As measured, PtFe (P4/mmm) has a net moment of 1.7 μB/atom. We ran r2SCAN on L10 PtFe [P4/mmm, #123] and found that its magnetization M is 1.7 Bohr magnetons per atom.